DFT results

Sn7Ge (space group Cm), at p = 4 GPa by DFT-r2SCAN -> unit-cell edge length a 16.54 Å, b 4.438 Å, c-axis length 7.687 Å, density 6.000 g/cm3, average nearest-neighbor distance 2.688 Å, distance from germanium to the closest atom in its first coordination shell 2.626 Å
CCl2F2 (space group Fdd2), at p = 6 GPa by r2SCAN+D3(BJ) -> unit-cell edge length a 9.187 Å, b 13.36 Å, c-axis length 4.856 Å, density 2.695 g/cm3, average nearest-neighbor distance 1.496 Å, distance from fluorine to the closest atom in its first coordination shell 1.334 Å; vs measured: CCl2F2 (Fdd2): a = 10.168, b = 14.964, c = 5.1 Å (1.5 K, powder neutron diffraction, on the paper's own axes)
rhombohedral BaTiO3 (space group R3m), -1.6% biaxial strain in the (11-20) plane by DFT-r2SCAN -> unit-cell edge length a 5.622 Å, c-axis length 6.882 Å, density 6.096 g/cm3, average nearest-neighbor distance 2.054 Å, distance from titanium to the closest atom in its first coordination shell 1.875 Å, longest Ti bond length in the first coordination shell 2.136 Å; vs measured: unstrained BaTiO3 (P4mm): density = 5800 kg/m³ (literature input to plate model); unstrained BaTiO3 (R3m): a = 5.656, c = 6.953 Å (diffraction)
V5Sn (space group Cmmm) by DFT-r2SCAN -> unit-cell edge length a 4.346 Å, b 12.48 Å, c-axis length 3.196 Å, density 7.154 g/cm3, average nearest-neighbor distance 2.551 Å
In2Ga2AlAs5 (space group I-4m2), -1.6% biaxial strain in the (001) plane by DFT-HSE06 -> unit-cell edge length a 4.064 Å, c-axis length 29.80 Å, density 5.200 g/cm3, average nearest-neighbor distance 2.492 Å, distance from gallium to the closest atom in its first coordination shell 2.465 Å, longest Ga bond length in the first coordination shell 2.473 Å
Be2Zn3CdSe2Te4 (space group C2) by DFT-HSE06 -> unit-cell edge length a 5.867 Å, b 17.87 Å, c-axis length 5.867 Å, density 5.373 g/cm3, average nearest-neighbor distance 2.501 Å, β (conventional cell) 90.36 deg
TiNbN2 (space group I41/amd) by DFT-r2SCAN -> unit-cell edge length a 4.332 Å, c-axis length 8.644 Å, density 6.912 g/cm3, average nearest-neighbor distance 2.127 Å
BiSb3STe5 (space group Pm) by r2SCAN+D3(BJ) -> unit-cell edge length a 7.346 Å, b 4.237 Å, c-axis length 10.56 Å, density 6.446 g/cm3, average nearest-neighbor distance 2.919 Å, β (conventional cell) 102.7 deg
B19 NbPt, under uniaxial strain of -0.8% in the [001] direction by DFT-r2SCAN -> unit-cell edge length a 4.636 Å, b 2.794 Å, c-axis length 4.992 Å, density 14.79 g/cm3, average nearest-neighbor distance 2.794 Å, distance from platinum to the closest atom in its first coordination shell 2.794 Å
In5Sn (space group Cmmm) by DFT-r2SCAN -> unit-cell edge length a 4.798 Å, b 13.44 Å, c-axis length 4.930 Å, density 7.239 g/cm3, average nearest-neighbor distance 3.277 Å
Sn2SiS2Se4 (space group P3m1), at p = 2 GPa by HSE06+D3 -> unit-cell edge length a 3.606 Å, c-axis length 17.70 Å, density 5.379 g/cm3, average nearest-neighbor distance 2.550 Å, distance from sulfur to the closest atom in its first coordination shell 2.411 Å, longest S bond length in the first coordination shell 2.547 Å
In5GaAs2Sb4 (space group Cm) by DFT-r2SCAN -> unit-cell edge length a 19.48 Å, b 4.484 Å, c-axis length 8.981 Å, density 5.572 g/cm3, average nearest-neighbor distance 2.674 Å, β (conventional cell) 103.3 deg